Computed values

compound  symmetry  case  theory  remark  mean atomic volume [Å^3/atom]  expt.
CaIrAu intermetallic  No. 74  -  BLYP  -  20.8  -
Al3W3Mo2  Cmm2  -  HSEsol  -  15.2  -
NiW₃ intermetallic  No. 225  -  AM05  -  14.5  -
Fe₃Sn intermetallic  No. 223  -  PET-OMat-S (machine-learned potential)  -  14.0  Fe3Sn (P63/mmc): volume = 13.98 Å³/atom (diffraction)
Ir₃Au intermetallic  No. 166  -  OFR2  -  14.8  -
ZrTi₃O₈ (zirconium titanium oxide)  No. 6  -  rigid-ion Morse (force field)  -  12.0  -
Nb₂MnSe₄ (niobium manganese selenide)  No. 12  spins antiparallel between neighbouring (010) planes  DFT-PBEsol  -  19.1  -
WMn₂ intermetallic  No. 227  -  DFT-PBEsol  -  12.0  -
Cl4 Si1  No. 217  -  r2SCAN+D3(BJ)  -  32.1  -
VMo₄Sn intermetallic  No. 65  at 6 gigapascals  PET-OMat-S (machine-learned potential)  -  15.7  -
Mo4 Re1 S6 Te4  No. 160  -  rev-vdW-DF2  -  20.5  -
F6 Ga1 H6 In1 N2  No. 8  (001)-plane biaxial strain: -2%  DFT-PBEsol  -  9.7  -
Sc₈Au₆CdIn intermetallic  No. 12  -  DFT-PBEsol  -  19.5  -
Ni3CuAl6  P3m1  -  SevenNet-0 (machine-learned potential)  -  14.1  -
SrMgPF  P4/nmm  -  SCAN+rVV10  -  19.5  -
PtTi4Al5  P4/m  +1.2% uniaxial strain along [001]  EAM (force field)  doubtful: it relaxed to a cell whose proportions differ from the given one's by over 8%  17.3  -
C₈H₈Br₄  No. 14  (001)-plane biaxial strain: +0.75%  rVV10  -  13.1  unstrained C8H8Br4 (P21/c): volume = 13.40 Å³/atom (173 K, diffraction)
Cd3 Pb2 Se1 Te4  No. 71  -  DFT (r2SCAN)  -  29.8  -
MnCo₃ intermetallic  No. 194  -  hybrid DFT (HSE06)  -  13.0  -
PtPd₇ intermetallic  No. 65  [001] axis strained uniaxially by +3%  GFN1-xTB (tight binding)  -  16.0  -
Ge2 S1 Sn2 Te3  No. 47  -  PET-OMAD-S (machine-learned potential)  -  26.7  -
cubic Mn3Ga  Fm-3m  +1% biaxial strain in the (111) plane  DFT-PBEsol  -  11.8  -
BaSb₃ (barium antimonide)  No. 14  (001)-plane biaxial strain: -1.2%  DFT (r2SCAN)  -  36.9  -
In₃Ag₂Co₂Sb₃ (indium silver cobalt antimonide)  No. 156  [11̄00] axis strained uniaxially by -3.6%  DFT-PBEsol  -  20.5  -
Al₄ZrTi₂O₁₂ (aluminum zirconium titanium oxide)  No. 148  [112̄0] axis strained uniaxially by -1.5%  rigid-ion Morse (force field)  -  9.6  -
Zr3Br2Cl4  P3m1  -  BEEF-vdW  -  24.6  -
C6 Mn2 N6 Ru1  No. 162  -  DFT-PBEsol  -  13.6  -
CoNb₆ intermetallic  No. 139  -  DFT-PBEsol  -  16.4  -
La₂YIn₃Te₆ (lanthanum yttrium indium telluride)  No. 12  -  DFT-PBEsol  -  34.1  -
BaSrAgCuO4  Pmmm  -  DFT-PBEsol  -  14.6  -
SrPtGa  P213  -  DFT (r2SCAN)  -  25.1  -
Hf₃Ga₂ intermetallic  No. 127  (001)-plane biaxial strain: +2%  HISS  -  19.2  -